{"compound": "In₆P₃As₂Sb", "space_group": "P4̄m2, No. 115", "system": "at 8 GPa", "method": "DFT (PBEsol)", "a [Å]": 4.130, "lattice parameter c [Å]": 17.45, "crystal density [g cm⁻³]": 5.877, "mean NN distance [Å]": 2.502, "shortest P–X distance (X in the first shell) [Å]": 2.477, "largest P–ligand distance in the first coordination shell [Å]": 2.478}
{"compound": "SrAgNiAs2", "space_group": "I-4m2", "system": "+2% biaxial strain in the (001) plane, other dimensions held", "method": "DFT (PBEsol)", "wavenumber of the lowest-lying optical phonon at the Brillouin zone centre (negative if imaginary) [cm^-1]": 22.69}
{"compound": "VHfS₄", "space_group": "P4̄m2, No. 115", "method": "TPSS", "electronic density of states near the Fermi level (within about 0.2 eV) [states/eV per atom]": 0.540, "DOS spin polarization near EF [%]": 77.54, "largest single-site spin moment (m_max) [μB]": 1.376}
{"compound": "WRu3O8", "space_group": "P2/m", "system": "+4.5% biaxial strain in the (001) plane", "method": "PET-MAD-S 1.6 (machine-learned potential)", "volume per atom [Å^3/atom]": 11}
{"compound": "rhombohedral LaFeO3", "space_group": "R-3c", "method": "MS2", "calculated smallest direct gap [eV]": 1.388}
{"compound": "Ag2PbO2", "space_group": "C2/c", "system": "+3% biaxial strain in the (001) plane", "method": "PBE0@PBE", "calculated electronic band gap [eV]": 3.3}
{"compound": "Hg₅MgSe₃Te₃", "space_group": "P3m1, No. 156", "method": "PET-OMat-S (machine-learned potential)", "formation energy from the elements [eV per atom]": -0.3}
{"compound": "Ni₅PtFe₂", "space_group": "P4/mmm, No. 123", "method": "DFT (LDA)", "electronic density of states near the Fermi level (within about 0.2 eV) [states/eV per atom]": 0.894, "DOS spin polarization near EF [%]": -58.90, "largest single-site spin moment (m_max) [μB]": 2.813}
{"compound": "NiCo₃Si₈", "space_group": "R3̄m, No. 166", "system": "biaxial ε∥ = +3%, (0001) plane", "method": "MACE-MPA-0 (machine-learned potential)", "E_strained − E_unstrained [meV per atom]": 24.30, "mean in-plane stress (negative in compression) [GPa]": 9.248}
{"compound": "Zn2SSe", "space_group": "R3m", "method": "DFT (LDA)", "calculated smallest direct gap [eV]": 1.145}
{"compound": "VPtSe2Te2", "space_group": "Pm", "method": "r²SCAN+D3(BJ)", "largest single-site spin moment (m_max) [μB]": 1.363}
{"compound": "ordered Sn₀.₅Ge₀.₅", "space_group": "P6₃/mmc, No. 194", "method": "DFT (PBE)", "volume per atom [Å^3/atom]": 25}
{"compound": "lautite (CuAsS)", "method": "DFT (PBE)", "formation energy from the elements [eV per atom]": -0.2, "observed": "formation enthalpy = -64.11 kJ/mol (298 K, EMF with Cu+ solid electrolyte)"}
{"compound": "ordered Na₀.₅Li₂.₅P", "space_group": "P3m1, No. 156", "method": "DFT (PBEsol)", "static dielectric constant κ": 12}
{"compound": "NiMnP₂S₆", "system": "isolated sheet, uniaxially strained by +1% along a shortest lattice vector", "method": "DFT (PBE)", "mean NN distance [Å]": 2.146, "z_max − z_min of the atomic positions [Å]": 3.171, "shortest Mn–X distance (X in the first shell) [Å]": 2.594, "largest Mn–ligand distance in the first coordination shell [Å]": 2.609, "lateral strain ε_lat (in-plane) [%]": -0.282}
{"compound": "Cs2ScTlCl6", "space_group": "Fm-3m", "system": "+1.6% biaxial strain in the (001) plane, other dimensions held", "method": "DFT (PBEsol)", "mean NN distance [Å]": 2.817, "shortest Sc–X distance (X in the first shell) [Å]": 2.468, "largest Sc–ligand distance in the first coordination shell [Å]": 2.488}
{"compound": "Ti₂AlCuO₆", "space_group": "R3, No. 146", "system": "ε_[11̄00] = -2%, uniaxial", "method": "DFT (r2SCAN)", "E_strained − E_unstrained [meV per atom]": 3.117, "σ_uniaxial (tensile > 0) [GPa]": -5.126}
{"compound": "MnS2", "space_group": "Pnnm", "system": "+4.5% biaxial strain in the (001) plane", "method": "DFT (PBE)", "remark": "doubtful", "electronic density of states near the Fermi level (within about 0.2 eV) [states/eV per atom]": 0.299}
{"compound": "TiAg₄S₄", "space_group": "I4̄2m, No. 121", "method": "MACE-MPA-0 (machine-learned potential)", "arithmetic mean of the Voigt and Reuss shear moduli [GPa]": 12.57, "polycrystalline Young's modulus (Hill) [GPa]": 34.17, "elastic stiffness constant C11 [GPa]": 69.74, "elastic stiffness constant C12 [GPa]": 40.07, "elastic stiffness constant C13 [GPa]": 32.14, "elastic stiffness constant C33 [GPa]": 39.33}
{"compound": "titanium dioxide", "space_group": "P3₁21, No. 152", "method": "DFT (PBEsol)", "calculated smallest direct gap [eV]": 3.502, "observed": "TiO2 (anatase, I41/amd): smallest direct gap = 3.5 eV"}
{"compound": "Al₂ScYN₄", "space_group": "Pmm2, No. 25", "system": "ε_[100] = -3%, uniaxial", "method": "DFT (LDA)", "conduction-band effective mass [mₑ]": 0.32}
{"compound": "Li₂GeMoS₆", "space_group": "R3̄, No. 148", "method": "DFT (PBEsol)", "volume per atom [Å^3/atom]": 17}
{"compound": "VSi2", "space_group": "I4/mmm", "system": "on the lattice of MoSi2", "method": "DFT (PBEsol)", "electronic density of states near the Fermi level (within about 0.2 eV) [states/eV per atom]": 0.430}
{"compound": "ordered W₀.₅Mo₀.₅SSe", "space_group": "Cm, No. 8", "system": "ε_[010] = +1.6%, uniaxial", "method": "PBE+D3(BJ)", "remark": "without LO-TO splitting", "maximum zone-center phonon frequency (no LO-TO splitting) [cm^-1]": 403}